Simulation summary

We ran HSE06 on Cd2HgZn3Se6 (Cm, monoclinic) and found that its lattice constant a is 15.51 Å, its lattice constant b is 4.174 Å and its lattice constant c is 10.02 Å.
When Nb substituting for Hf (6-fold site) in Hf2Ir (Fd-3m) (1 in 16) is calculated with r²SCAN, the lattice constant a is 12.31 Å, the mean distance from the doped site to its 6 nearest neighbours is 2.720 Å and the change in volume per atom is -0.778 %.
We ran r²SCAN on Ga4Al3P3As4 (Cm, monoclinic) and found that its lattice constant a is 28.20 Å, its lattice constant b is 3.950 Å and its lattice constant c is 5.574 Å.
We ran r²SCAN on Tl substituting for Sn (next to 4 Si) in Sn3Ge3Si2 (Pmm2) (1 in 12) and found that its lattice constant a is 4.149 Å, its lattice constant b is 4.223 Å, its lattice constant c is 12.09 Å, its mean distance from the doped site to its 4 nearest neighbours is 2.597 Å and its change in volume per atom is 0.063 %.
When a Nb substitutional on Ti in TiRuAl5 (P4/mmm, tetragonal) (sublattice concentration 1/4) is calculated with r²SCAN, the lattice constant a is 4.111 Å, the lattice constant c is 6.644 Å, the mean distance from the doped site to its 12 nearest neighbours is 2.863 Å and the change in volume per atom is 0.127 %.
When IrCo3Te8 (C2/m) is calculated with r2SCAN+rVV10, the lattice constant a is 11.01 Å, the lattice constant b is 7.600 Å, the lattice constant c is 8.587 Å, the density is 8.367 g/cm³, the mean distance to the nearest neighbour is 2.551 Å and the β of the conventional cell is 129.9 °.
We ran r²SCAN on NiSi2 (Fm-3m, cubic) and found that its lattice constant a is 5.389 Å. Measurements on NiSi2 (Fm-3m) find a = 5.395 Å (fluorite).
We ran r²SCAN on SrCF (C2/m) and found that its lattice constant a is 7.198 Å, its lattice constant b is 4.096 Å and its lattice constant c is 7.233 Å.
We ran r2SCAN+D3(BJ) on AsP (R-3m, rhombohedral) and found that its lattice constant a is 3.529 Å, its lattice constant c is 22.29 Å, its density is 4.388 g/cm³, its mean distance to the nearest neighbour is 2.388 Å and its mean spacing of the layers is 3.714 Å.
We ran r²SCAN on MoWO6 (P4mm, tetragonal) and found that its lattice constant a is 5.296 Å and its lattice constant c is 4.013 Å.
We ran r²SCAN on Ti3Ta3V2C4 (P3m1, trigonal) and found that its lattice constant a is 3.081 Å and its lattice constant c is 18.85 Å.
When Li substituting for Au in Ta2AuAl (Immm) (1 in 9) is calculated with r²SCAN, the lattice constant a is 3.908 Å, the lattice constant b is 3.917 Å, the lattice constant c is 8.745 Å, the mean distance from the doped site to its 12 nearest neighbours is 2.868 Å and the change in volume per atom is -0.140 %.
When Ti4NiAgAl6 (Imm2) is calculated with r²SCAN, the lattice constant a is 3.898 Å, the lattice constant b is 3.948 Å and the lattice constant c is 23.97 Å.
We ran r²SCAN on a Ti substitutional on Pd in TaPd2 (Immm, orthorhombic) (sublattice concentration 1/18) and found that its lattice constant a is 2.831 Å, its lattice constant b is 3.897 Å, its lattice constant c is 8.496 Å, its mean distance from the doped site to its 12 nearest neighbours is 2.806 Å and its change in volume per atom is 0.588 %.
When Rb4K2Fe2O5 (Cm) is calculated with GGA-PBEsol, the lattice constant a is 6.928 Å, the lattice constant b is 11.45 Å and the lattice constant c is 6.830 Å.
When TiSn3S6Se2 (P-3m1, trigonal) is calculated with r2SCAN+D3(BJ), the lattice constant a is 3.647 Å and the lattice constant c is 23.85 Å.
When Zr5Pt3 (P-4m2, tetragonal) is calculated with r²SCAN, the lattice constant a is 5.341 Å, the lattice constant c is 5.357 Å, the density is 11.31 g/cm³, the mean distance to the nearest neighbour is 2.733 Å and the mean distance from Pt to its 2 nearest neighbours is 2.839 Å.
When a C substitutional on Ge (site 8 of 11) in Sn3Ge11Si2 (P3m1, trigonal) (sublattice concentration 1/33) is calculated with r²SCAN, the lattice constant a is 4.072 Å, the lattice constant c is 26.81 Å, the mean distance from the doped site to its 4 nearest neighbours is 2.104 Å and the change in volume per atom is -2.352 %.
We ran r²SCAN on SrPdTe (P-6m2, hexagonal) and found that its lattice constant a is 4.644 Å and its lattice constant c is 12.84 Å.
We ran r²SCAN on LaIr4Se8 (R-3m, rhombohedral) and found that its lattice constant a is 7.583 Å and its lattice constant c is 18.59 Å.
We ran HSE06 on Cs2SrZn2Se4 (C2/m, monoclinic) and found that its lattice constant a is 16.59 Å, its lattice constant b is 4.293 Å, its lattice constant c is 8.541 Å, its density is 4.644 g/cm³, its mean distance to the nearest neighbour is 2.783 Å and its β of the conventional cell is 109.9 °.
When B19 WIr (Pmma, orthorhombic) is calculated with r²SCAN, the lattice constant a is 4.456 Å, the lattice constant b is 2.766 Å, the lattice constant c is 4.826 Å, the density is 20.99 g/cm³, the mean distance to the nearest neighbour is 2.721 Å and the shortest distance between two atoms is 2.721 Å. Experiment gives WIr (Pmma) a = 4.452, b = 2.76, c = 4.811 Å (on the paper's own axes).
When a Br substitutional on I in SbSI (C2/m, monoclinic) (sublattice concentration 1/12) is calculated with r2SCAN+D3(BJ), the lattice constant a is 12.62 Å, the lattice constant b is 4.064 Å, the lattice constant c is 8.904 Å, the mean distance from the doped site to its 2 nearest neighbours is 2.940 Å and the change in volume per atom is -0.802 %.
When a S substitutional on O in rutile-type WO2 (dopant: S, 12.5%) is calculated with r²SCAN (remark: doubtful: the cells may differ in a second way, such as a distortion that only some of them made, so their differences needn't come from the stated change), the lattice constant a is 5.048 Å and the lattice constant c is 2.811 Å.
When Ag2AlTe3 (Cc) is calculated with r²SCAN, the lattice constant a is 7.717 Å, the lattice constant b is 13.46 Å and the lattice constant c is 7.545 Å.
We ran r²SCAN on RbMg4Sb3 (R-3m) and found that its lattice constant a is 4.739 Å and its lattice constant c is 38.85 Å.
We ran HSE06 on Tl2CuAsO4 (P2_1, monoclinic) and found that its lattice constant a is 6.645 Å, its lattice constant b is 5.430 Å and its lattice constant c is 8.982 Å.
When Re substituting for Ta in M-YTaO4 (C2/c) (1 in 4) is calculated with HSE06, the lattice constant a is 6.931 Å, the lattice constant b is 10.95 Å, the lattice constant c is 5.034 Å, the mean distance from the doped site to its 4 nearest neighbours is 1.885 Å and the change in volume per atom is -0.447 %.
When ScBi2SbTe6 (Pm, monoclinic) is calculated with r2SCAN+D3(BJ), the lattice constant a is 7.476 Å, the lattice constant b is 4.280 Å and the lattice constant c is 10.73 Å.
We ran HSE06 on a H substitutional on O (next to 1 Ge) in Bi2Ge3O9 (P6_3/m, hexagonal) (sublattice concentration 1/18) and found that its lattice constant a is 7.149 Å, its lattice constant c is 10.17 Å, its mean distance from the doped site to its nearest neighbour is 1.537 Å and its change in volume per atom is 3.262 %.
When a Hf substitutional on W in beta-WO3 (Pbcn, orthorhombic) (sublattice concentration 1/8) is calculated with GGA-PBEsol, the lattice constant a is 7.698 Å, the lattice constant b is 7.698 Å, the lattice constant c is 7.698 Å, the mean distance from the doped site to its 6 nearest neighbours is 2.037 Å and the change in volume per atom is 4.155 %.
When Pd substituting for Cu in Au3Cu (Pm-3m) (12.5% Pd) is calculated with r²SCAN, the lattice constant a is 4.019 Å, the mean distance from the doped site to its 12 nearest neighbours is 2.871 Å and the change in volume per atom is 0.609 %.